Computed values

Compound; Space group; Case; Functional; Result; measured
rhombohedral Mn3CuSn2S8; R3m; -; DFT (PBEsol); "lattice constant a 6.773 Å; lattice constant c 18.47 Å"; -
tetragonal CsLiCdTe2; I-4m2; K-for-Cs substitution, 1 in 9; hybrid DFT (HSE06); "lattice constant a 4.656 Å; lattice constant c 15.82 Å; mean distance from the doped site to its 8 nearest neighbours 3.993 Å; change in volume per atom -0.819 %"; -
Mo4GaS8; F-43m; -; DFT (PBEsol); lattice constant a 9.665 Å; a = 9.74 Å (diffraction)
monoclinic Pb3CdSn2Te6; Pm; -; DFT (PBEsol); "lattice constant a 6.340 Å; lattice constant b 6.337 Å; lattice constant c 9.972 Å"; -
tetragonal SrRu2GeAs; I4mm; Fe-for-Ru substitution, 1 in 10; DFT (r2SCAN); "lattice constant a 4.232 Å; lattice constant c 10.65 Å; mean distance from the doped site to its 4 nearest neighbours 2.347 Å; change in volume per atom -0.751 %"; -
monoclinic ordered Sn0.6Ge0.4; Cm; In-for-Sn substitution (site 6 of 6), 1 in 18; DFT (r2SCAN); "lattice constant a 10.92 Å; lattice constant b 5.483 Å; lattice constant c 8.370 Å; mean distance from the doped site to its 8 nearest neighbours 3.144 Å; change in volume per atom -0.080 %"; -
trigonal ZrSnS2Se2; P-3m1; Al-for-Sn substitution, 1 in 4; r2SCAN+D3(BJ); "lattice constant a 3.698 Å; lattice constant c 11.73 Å; mean distance from the doped site to its 6 nearest neighbours 2.475 Å; change in volume per atom -4.137 %"; -
Ge3SSeTe; Cm; -; DFT (PBEsol); "lattice constant a 7.047 Å; lattice constant b 3.957 Å; lattice constant c 9.615 Å"; -
YNi2Ga; -; (11-20) surface slab, about 12 Å thick (on the ordered crystal's own axes); DFT (PBEsol); "lattice constant a 5.043 Å; lattice constant b 7.085 Å; mean distance to the nearest neighbour 2.464 Å; height between the outermost atoms 10.25 Å"; -
B2 TiRu; -; Nb-for-Ru substitution, 12.5% Nb; DFT (r2SCAN); "lattice constant a 3.087 Å; mean distance from the doped site to its 8 nearest neighbours 2.694 Å; change in volume per atom 1.988 %"; -
tetragonal Sr2NiH5; I4mm; -; DFT (r2SCAN); "lattice constant a 5.234 Å; lattice constant c 7.508 Å; density 3.859 g/cm³; mean distance to the nearest neighbour 1.850 Å; shortest distance between two atoms 1.589 Å"; -
Ba4Hg2AsP3; P1; -; DFT (PBEsol); "lattice constant a 8.774 Å; lattice constant b 8.960 Å; lattice constant c 9.113 Å; density 6.157 g/cm³; mean distance to the nearest neighbour 2.875 Å; mean distance from Hg to its 4 nearest neighbours 2.770 Å"; -
orthorhombic Zn3MoN4; Pmn21; S-for-N substitution (site 2 of 3), 1 in 16; hybrid DFT (HSE06); "lattice constant a 6.586 Å; lattice constant b 5.692 Å; lattice constant c 5.365 Å; mean distance from the doped site to its 4 nearest neighbours 2.309 Å; change in volume per atom 3.127 %"; -
trigonal SnZrNb2S8; P3m1; -; r2SCAN+D3(BJ); "lattice constant a 3.525 Å; lattice constant c 23.50 Å"; -
ScGe2BiTe5; R3m; Al substituting for Ge (site 1 of 2), 12.5% Al; r2SCAN+rVV10; "lattice constant a 4.166 Å; lattice constant c 54.09 Å; mean distance from the doped site to its 3 nearest neighbours 2.721 Å; change in volume per atom -0.985 %"; -
monoclinic B5N3As2; Cm; -; DFT (r2SCAN); "lattice constant a 9.544 Å; lattice constant b 2.905 Å; lattice constant c 7.157 Å; β of the conventional cell 119.2 °"; -
cubic Hf3Si; Pm-3m; -; DFT (r2SCAN); "lattice constant a 4.253 Å; density 12.16 g/cm³; mean distance to the nearest neighbour 3.008 Å; shortest distance between two atoms 3.008 Å"; -
tetragonal MgMo4Ir5; P4/mmm; -; DFT (r2SCAN); "lattice constant a 2.787 Å; lattice constant c 19.04 Å; density 15.37 g/cm³; mean distance to the nearest neighbour 2.712 Å; shortest distance between two atoms 2.666 Å"; -
NiS2; -; Ir-for-Ni substitution in a sheet, 1 in 8; DFT (r2SCAN); "lattice constant a 5.252 Å; lattice constant b 5.350 Å; height between the outermost atoms 1.177 Å; mean distance from the doped site to its 4 nearest neighbours 2.247 Å; change in area per atom 2.454 %"; -
orthorhombic Cd5Hg2S6Se; Imm2; Ga-for-Cd substitution (site 3 of 5), 1 in 10; DFT (r2SCAN); "lattice constant a 4.191 Å; lattice constant b 4.201 Å; lattice constant c 41.24 Å; mean distance from the doped site to its 4 nearest neighbours 2.348 Å; change in volume per atom -0.429 %"; -
trigonal HfTa3C2As2; P3m1; Sn-for-As substitution (next to 3 Hf and 3 Ta), 1 in 8; DFT (r2SCAN); "lattice constant a 3.343 Å; lattice constant c 12.16 Å; mean distance from the doped site to its 6 nearest neighbours 2.797 Å; change in volume per atom 1.355 %"; -
orthorhombic ZnTe; C222; -; DFT (r2SCAN); "lattice constant a 4.299 Å; lattice constant b 7.445 Å; lattice constant c 9.716 Å; density 6.183 g/cm³; mean distance to the nearest neighbour 2.691 Å; mean distance from Te to its 4 nearest neighbours 2.691 Å"; ZnTe (cubic, F-43m): density 5.67 g/cm³ (single crystal)
monoclinic Se; C2/c; -; rev-vdW-DF2; "lattice constant a 5.553 Å; lattice constant b 8.210 Å; lattice constant c 5.130 Å; density 4.699 g/cm³; mean distance to the nearest neighbour 2.324 Å; mean distance from Se to its 2 nearest neighbours 2.418 Å"; Se (α, blue, hexagonal, P3121): density 4.79 g/cm³ (293 K)
D022 VAl3; I4/mmm; Ce substituting for V, 1 in 9; DFT (PBEsol); "lattice constant a 3.785 Å; lattice constant c 8.388 Å; mean distance from the doped site to its 12 nearest neighbours 2.867 Å; change in volume per atom 4.280 %"; -